{"compound": "intermetallic Au₂Al", "space_group": "Cmc2₁, orthorhombic", "method": "PBEsol", "cell volume per atom [A^3/atom]": 16.5}
{"compound": "ordered ZrIn₀.₅Al₀.₁₂₅Ga₀.₃₇₅", "space_group": "I4/mmm, tetragonal", "method": "r2SCAN", "cell volume per atom [A^3/atom]": 20.4}
{"compound": "Ag2NiAlTe4", "space_group": "C2", "method": "PBEsol", "cell volume per atom [A^3/atom]": 27.8}
{"compound": "hafnium nickel germanide HfNiGe₂", "space_group": "P4/nmm, tetragonal", "method": "r2SCAN", "cell volume per atom [A^3/atom]": 15.8}
{"compound": "sinoite (Si₂N₂O)", "method": "LAK", "cell volume per atom [A^3/atom]": 11.9, "measured": "volume 11.81 Å³/atom (diffraction)"}
{"compound": "Ag2AlGaS4", "space_group": "I-4", "method": "r2SCAN", "cell volume per atom [A^3/atom]": 21.3}
{"compound": "cerium osmium silicide CeOs₂Si₂", "space_group": "I4/mmm, tetragonal", "method": "SevenNet-0 (machine-learned potential)", "cell volume per atom [A^3/atom]": 17.2}
{"compound": "rubidium magnesium iron hydride Rb₂MgFeH₆", "space_group": "P3̄m1, trigonal", "method": "SG4", "cell volume per atom [A^3/atom]": 14.7}